According to PBE, Hf4C3N (R-3m) has a near-Fermi-level density of states (DOS, window half-width ≈ 0.2 eV) of 0.151 states/eV per atom. According to r²SCAN, orthorhombic lead chloride ((010) in-plane biaxial strain of +1.5%) (remark: doubtful) has an effective mass of electrons of 0.90 m_e. According to PBEsol, AgEuHfWO6 (F-43m) has an enthalpy of formation of -2.4 eV/atom. At the GLLB-SC level, ZrSi5N8 (I-4) (remark: doubtful) shows a direction-averaged hole mass mh (harmonic mean) of 2.429 m_e. At the PBE level, Y2ScInN4 (P2/m) ((001) in-plane biaxial strain of -0.8%) shows an effective mass of electrons of 0.27 m_e. At the r²SCAN level, LiCuCl2 (R-3m) (P = 9 GPa) shows a direction-averaged hole mass mh (harmonic mean) of 1.474 m_e. At the SevenNet-0 (machine-learned potential) level, HfSi2O6 (C222) shows an enthalpy of formation of -3.0 eV/atom. At the PBEsol level, WCu2Al (Fm-3m) shows an enthalpy of formation of 0.3 eV/atom. In experiments on unstrained ZrTiO4 (zirconium titanate, Zr/Ti disordered, Pbcn), the highest zone-centre phonon is 790 cm⁻¹ (powder, Raman spectroscopy). According to PBEsol, ZrTiO4 (zirconium titanate) (Pmma) ((001) in-plane biaxial strain of -3%) (remark: without LO-TO splitting) has a highest Γ-point phonon frequency of 735 1/cm. According to GW (G0W0@PBE), In3P2As (P3m1) has a computed lowest direct bandgap of 0.837 eV. According to MACE-MPA-0 (machine-learned potential), Bi2RuAlO6 (P4/mmm) has a frequency of the lowest Γ-point optical mode (negative values denote imaginary frequencies) of -253.4 1/cm. According to PBE, HfNbC2 (P4/mmm) has an enthalpy of formation of -0.8 eV/atom. At the LDA level, BaHI (barium hydride iodide) (P4/nmm) (applied [100]–[001] shear of +2.25%) shows a ⟨dNN⟩ of 2.886 Å, a distance from hydrogen to the closest atom in its first coordination shell of 2.635 Å and a distance from hydrogen to the furthest atom in its first coordination sphere of 2.655 Å. At the PBE level, La3Ge2N3O4 (Immm) (lattice parameters set to La3Ti2N3O4 values) (remark: doubtful) shows a near-Fermi-level density of states (DOS, window half-width ≈ 0.4 eV) of 0.057 states/eV per atom. According to PBEsol, Fe2Co3Ni3 (Pmmm) has a distance from iron to the furthest atom in its first coordination sphere of 2.472 Å. At the AM05 level, LiBiZr2O6 (P4/mmm) shows a mean atomic volume of 14 Å³ per atom. At the PBE level, Sn4CGe3 (Amm2) shows a near-Fermi-level density of states (DOS, window half-width ≈ 0.2 eV) of 0.172 states/eV per atom. When unstrained Mo3Os (Pm-3n) is measured, the volume is 15.33 Å³/atom (diffraction). According to PBE, A15 Mo3Os ((001) in-plane biaxial strain of +2.4%) has a mean atomic volume of 16 Å³ per atom. According to PET-OMat-S (machine-learned potential), GeSi7 (P-43m) ((001) in-plane biaxial strain of -0.75%) has a mean atomic volume of 21 Å³ per atom. According to EAM (force field), PtAl2 (platinum dialuminide) (I4/mmm) ((001) in-plane biaxial strain of -2%) has a frequency of the lowest Γ-point optical mode (negative values denote imaginary frequencies) of 165.0 1/cm. According to r²SCAN, Cs2Rb4Fe2O5 (C2/m) has a net spin moment of 0.0 Bohr magnetons per atom. When Mg3Sb2 (P-3m1) is measured, the volume is 26.18 Å³/atom (diffraction). According to optB86b-vdW, Mg3Sb2 (P-3m1) has a mean atomic volume of 26 Å³ per atom. Experimentally, unstrained BP (F-43m) has a volume of 11.77 Å³/atom (diffraction). At the GFN1-xTB (tight binding) level, cubic boron phosphide (ε_[111] = +1.5%, uniaxial) shows a mean atomic volume of 12 Å³ per atom. At the PBEsol level, In6MoO12 (R-3) shows a mean atomic volume of 12 Å³ per atom. According to PBE, RuCo2NiSi8 (R3m) (+2.25% (0001) biaxial strain, out-of-plane dimension fixed) has a near-Fermi-level density of states (DOS, window half-width ≈ 0.4 eV) of 0.362 states/eV per atom and a mean in-plane stress σ∥ (positive = tensile) of 7.404 GPa. At the PBE level, a nanosheet of InGaSe2 shows an effective mass of electrons of 0.16 m_e. At the rigid-ion Morse (force field) level, SnGeO4 (Imm2) shows a mean atomic volume of 11 Å³ per atom. According to MACE-MPA-0 (machine-learned potential), Cu2InAlO4 (P2/m) has a compression modulus of 139 GPa. At the GFN1-xTB (tight binding) level, Al3InP4 (P-43m) (-0.5% biaxial strain in the (001) plane) shows a frequency of the lowest Γ-point optical mode (negative values denote imaginary frequencies) of 78.04 1/cm. At the PET-OMat-S+D3(BJ) (machine-learned potential) level, VSnS4 (P3m1) shows a compression modulus of 36 GPa. At the PBE level, Mo4Al2CO (P-3m1) shows a mean atomic volume of 13 Å³ per atom. According to PBE, LaIrPb3 (I4mm) has a ρ0λ along c of 30.21 10⁻¹⁶ Ω m².